DFT results

Crystal  Symmetry  Case  measured  Theory  Result
CsCl-type PbTe  -  at a pressure of 4.5 GPa  PbTe (Fm-3m) at ambient pressure: volume 33.36 Å³/atom (120 K, diffraction)  DFT (PBEsol)  cell volume per atom 27.6 Å3/atom
F  R-3m  at a pressure of 2 GPa  -  DFT-LDA  computed VBM–CBM gap 2.38 eV
Sr2WInO6  Fm-3m  -  -  DFT (PBEsol)  cell volume per atom 13.4 Å3/atom
CuInSnTe4  I-4  -  -  evGW0@r²SCAN  computed VBM–CBM gap 1.05 eV
In2Ga2SnO8  C2/m  -  -  DFT (r2SCAN)  cell volume per atom 12.2 Å3/atom
Cu2ZnTiS2Se2  Ama2  -  -  DFT (r2SCAN)  formation enthalpy -0.74 eV/atom
Ba2TiSnO6  P4/mmm  -  -  PET-MAD-S 1.6+D3(BJ) (machine-learned potential)  Hill-averaged shear modulus G_H 111.6 GPa; Young's modulus E in the Hill approximation 273.4 GPa; single-crystal elastic constant C11 309.1 GPa; single-crystal elastic constant C12 91.32 GPa; single-crystal elastic constant C13 95.13 GPa; single-crystal elastic constant C33 310.7 GPa
ZrNbN  P4/nmm  -  -  hybrid DFT (HSE06)  frequency of the lowest Γ-point optical mode (negative values denote imaginary frequencies) 143.0 1/cm